GGA-PBE predicts that Na$_{2}$ZrWS$_{4}$ (P-6m2) (+1.5% (11-20) biaxial strain) has a volume per atom of 19.3 Å3/atom. LDA predicts that CdZnO$_{2}$ (Pmc2$_{1}$) (+3% [001] uniaxial strain) has a volume per atom of 13.6 Å3/atom. SevenNet-0 (machine-learned potential) predicts that MnFe$_{2}$CoB$_{2}$ (Cm) (+0.8% (001) biaxial strain) has a volume per atom of 9.0 Å3/atom. GGA-PBEsol predicts that Cd3PBi (Cmme) (at 1 GPa) has a volume per atom of 25.3 Å3/atom. SevenNet-l3i5 (machine-learned potential) gives VCo$_{2}$NiSi$_{2}$ (Pmn2$_{1}$) (6 GPa) a volume per atom of 11.3 Å3/atom. LDA gives Sn$_{3}$S$_{4}$Se$_{2}$ (P3m1) a volume per atom of 22.7 Å3/atom. GGA-PBE gives Ti2PN (P4/mmm) (at 6 GPa) a volume per atom of 12.3 Å3/atom. optB88-vdW predicts that MoSeTe (P-6m2) (+2.25% [1-100] uniaxial strain) has a volume per atom of 24.6 Å3/atom. GGA-PBEsol gives KCaZrNbO6 (F-43m) a volume per atom of 13.2 Å3/atom. PW91 gives Cu (copper) a volume per atom of 11.7 Å3/atom. As measured, it has a volume of 11.60 Å³/atom (diffraction). GGA-PBE gives Ni$_{8}$GeSi$_{7}$ (R3) a volume per atom of 11.8 Å3/atom. MACE-MPA-0 (machine-learned potential) gives TaMnB$_{2}$ (Amm2) (-0.75% (010) biaxial strain) a volume per atom of 9.7 Å3/atom. optB88-vdW predicts that Sn$_{3}$NbS$_{5}$Se$_{3}$ (P3m1) has a volume per atom of 23.5 Å3/atom. GGA-PBEsol gives coloradoite (mercury(II) telluride) a volume per atom of 34.6 Å3/atom. In experiments on it, the volume is 33.85 Å³/atom (diffraction). GGA-PBE gives HfZrNbN$_{3}$ (Imm2) (+2.25% (100) biaxial strain) a volume per atom of 11.9 Å3/atom. rev-vdW-DF2 gives SnPbO2 (Cmc21) (+1.5% biaxial strain in the (001) plane) a volume per atom of 18.5 Å3/atom. PBE+D4 predicts that NaMgSb (P4/nmm) (-2.4% biaxial strain in the (001) plane) has a volume per atom of 26.4 Å3/atom. When unstrained NaMgSb (P4/nmm) is measured, the volume is 27.57 Å³/atom (diffraction). PBEsol+U predicts that PbS (lead monosulfide) (P6$_{3}$/mmc) has a volume per atom of 31.4 Å3/atom. When PbS (Fm-3m) is measured, the volume is 26.06 Å³/atom (250 K, diffraction). BLYP+D3 gives KAlTe$_{2}$ (I4/mcm) (+2% (001) biaxial strain) a volume per atom of 34.9 Å3/atom. PET-MAD-S 1.6 (machine-learned potential) predicts that SrHfO$_{3}$ (strontium hafnium oxide) (Imma) has a volume per atom of 13.7 Å3/atom. GGA-PBEsol predicts that LuAgOSe (I4$_{1}$md) has a volume per atom of 17.9 Å3/atom. PBE+D3(BJ) predicts that ZrTi$_{2}$S$_{4}$Se$_{2}$ (P3m1) has a volume per atom of 20.0 Å3/atom. EAM (force field) gives W$_{6}$Mo (Fmmm) (+0.75% [010] uniaxial strain) a volume per atom of 15.9 Å3/atom. rev-vdW-DF2 predicts that PtMoSe4 (P3m1) has a volume per atom of 21.4 Å3/atom.